- α-MgCl2 (space group R-3m): DFT-LDA calculated band gap 5.17 eV [experiment: band gap = 9.2 eV]
- tetragonal Cl1 O1 Sm1 (space group P4/nmm): r2SCAN meta-GGA calculated band gap 0.16 eV [experiment: optical gap = 4.74 eV (tetragonal layered, DyOCl-type, powder, diffuse reflectance spectroscopy)]
- orthorhombic ordered Ge0.375Si0.625 (space group Cmm2): SCAN calculated band gap 0.58 eV
- orthorhombic Cs2 Se2 Te1 (space group Cmc2_1): DFT (PBE) calculated band gap 0.81 eV
- cubic LaAlO3 (space group Pm-3m), +1.5% biaxial strain in the (111) plane: HSE06 hybrid DFT calculated band gap 4.72 eV [experiment: unstrained LaAlO3 (perovskite): band gap = 5.6 eV (d-state bandgap)]
- hexagonal La2 P2 Te1 Zn1 (space group P-6m2), +1.5% biaxial strain parallel to (0001): PBE0@PBE calculated band gap 2.67 eV
- TiO2 (space group P3121), -0.8% uniaxial strain along [1-100]: HSEsol calculated band gap 4.96 eV [experiment: unstrained TiO2 (tetragonal): band gap = 3.05 eV]
- ZnTiPt2 (space group Fm-3m), on the lattice of LiTiPt2: DFT (PBE) calculated band gap 0.00 eV
- orthorhombic ordered Zr0.75Ti0.25S2 (space group Pmm2): HSE03 calculated band gap 1.57 eV
- Bi1 Sb3 Se6, freestanding sheet, biaxially strained in plane by +1.5%: WC calculated band gap 0.38 eV
- monoclinic ordered ZnSi0.5Ge0.5P2 (space group Pc): B3LYP calculated band gap 2.36 eV
- orthorhombic ordered Ta0.75Nb0.25C (space group Cmmm), -3% axial strain in the [001] direction: DFT (PBEsol) calculated band gap 0.00 eV
- orthorhombic GeS (space group Pnma): rev-vdW-DF2 calculated band gap 1.07 eV [experiment: band gap = 1.74 eV (orthorhombic, 4.2 K)]
- SbTaC2 (space group R3m): DFT (PBEsol) calculated band gap 0.73 eV
- tetragonal As1 Bi4 (space group I4/mmm): AM05 calculated band gap 0.00 eV
- SiGe (space group P3m1): PBE+SOC calculated band gap 0.36 eV [experiment: Si0.5Ge0.5 (alloy, amorphous): optical gap = 1.45 eV (film, hydrogenated a-Si,Ge:H, about 50 at.% Ge, glow discharge, Tauc plot)]
- orthorhombic Hf2 K1 O6 Y1 (space group Amm2): DFT (PBE) calculated band gap 4.03 eV
- CdHgBr4 (space group P-4m2), +0.75% biaxial strain in the (001) plane: PBE+D3 calculated band gap 1.72 eV
- tetragonal ordered Ge0.25Si0.75O2 (space group P-4m2): HSE06@PBE calculated band gap 6.56 eV
- GaBO2S (space group Ima2), +1.2% shear strain between [010] and [001]: HSE06@PBE calculated band gap 2.69 eV
- monoclinic Au1 Cu3 Sn4 (space group C2/m): revTPSS calculated band gap 0.00 eV
- h-BN (space group P6_3/mmc), +2% axial strain in the [11-20] direction: non-SCC DFTB+LJ (tight binding) calculated band gap 3.39 eV [experiment: unstrained BN (h-BN, P63/mmc): band gap = 5.9 eV (approximate)]
- BiCu3S3 (space group R-3), +1.6% biaxial strain in the (0001) plane, other dimensions held: DFT (PBE) calculated band gap 0.48 eV [experiment: unstrained BiCu3S3 (P212121): optical gap = 1.45 eV (approximate value)]
- tetragonal Ni9 Sb1 Sn2 (space group I4/mmm), +3% axial strain in the [100] direction: DFT (PBE) calculated band gap 0.00 eV